HSE06@PBE run on rhombohedral Ga2SeS [R3m], ultrathin sheet, 3 layers thick (remark: doubtful) finished: IP = 5.56 eV
DFT (PBEsol) run on BeSiP2, (11-20)-oriented film, about 11 Å thick, orientation given in the ordered crystal's axes, with antimony in place of the outermost phosphorus finished: IP = 4.95 eV
vdW-DF-C09 run on orthorhombic dicesium trisulfide (Cs2S3) [Cmc21], (100) facet, 7.8 Å thick film finished: IP = 3.78 eV
HSE06@PBE run on zinc-blende CdSe [F-43m], (110) surface, 10.8 Å film finished: IP = 6.19 eV; vs experiment: CdSe (phase not stated): ionisation energy 6.62 eV (single crystal, (110) face, 1x1 surface)
revPBE run on titania(B), (100) facet, 11.7 Å thick film finished: IP = 7.28 eV; vs experiment: TiO2 (anatase, I41/amd): ionisation energy 7.3 eV (valence band maximum relative to vacuum)
PBE+D3(BJ) run on SnGeO4 [Pmn21], (100) surface, 9.3 Å film finished: IP = 6.70 eV
PBE+D4 run on tetragonal bismuth oxyselenide (Bi2O2Se) [I4/mmm], (101) facet, 7.5 Å thick film finished: IP = 4.76 eV; vs experiment: Bi2O2Se (I4/mmm): ionisation energy 5.1 eV (n-type, valence band level)
DFT (PBE) run on double perovskite strontium zinc tungstate [P21/c], (010) facet, 8.4 Å thick film finished: IP = 5.88 eV
optB88-vdW run on monoclinic Hf3S5Se [Cm], ultrathin sheet, 1-layer slab finished: IP = 6.36 eV
DFT (PBE) run on monoclinic silicon dioxide (SiO2) [Cc], (010) facet, 13.2 Å thick film finished: IP = 6.53 eV; vs experiment: SiO2 (amorphous): ionisation energy 9.4 eV
DFT-LDA run on Sb2Te3 [R-3m], sheet, 3 layers finished: IP = 4.82 eV
r2SCAN meta-GGA run on Mg2Hg2ZnTe5 [Cm], (010) surface, 6.8 Å film finished: IP = 5.46 eV
DFT-LDA run on cubic copper(I) oxide (Cu2O) [Pn-3m], (111) facet, 7.5 Å thick film finished: IP = 5.27 eV; vs experiment: ionisation energy 5.78 eV ((111) face, 90 K, 6 eV laser photoemission)
PBE+D3(BJ) run on perovskite lanthanum lutetium oxide, (100) facet, 12.0 Å thick film finished: IP = 5.23 eV
r2SCAN meta-GGA run on B1 gallium(III) nitride, (001) facet, 10.6 Å thick film finished: IP = 4.77 eV; vs experiment: GaN (P63mc): ionisation energy 7.5 eV (p-type; sum of electron affinity and band gap)
PBE0@PBE run on wurtzite aluminium phosphide, (10-10) facet, 10.1 Å thick film finished: IP = 6.53 eV
PBE+D3(BJ) run on tolbachite (cupric chloride) [C2/m], ultrathin sheet, 1-layer slab finished: IP = 6.59 eV
HSE06 hybrid DFT run on Zr2TiSnN4Cl4 [Fmm2], sheet, 3 layers (remark: doubtful) finished: IP = 7.29 eV
DFT (PBEsol) run on InGa2Sb3 [P3m1], (11-20) surface, 8.8 Å film finished: IP = 4.57 eV
SCAN run on Mg2AsI [P3m1], (11-20) surface, 6.2 Å film finished: IP = 4.99 eV
DFT (PBE) run on monoclinic YSc2In2N5 [C2/m], (110) facet, 9.4 Å thick film finished: IP = 3.97 eV
revTPSS run on orthorhombic WMoTe4 [Pmma], ultrathin sheet, 1-layer slab finished: IP = 4.85 eV
PBE+D3(BJ) run on Bi4TeS5, sheet finished: IP = 6.30 eV
PBE+D3(BJ) run on Sb2SeTe2 [R3m], sheet, 1 layer (remark: doubtful) finished: IP = 5.42 eV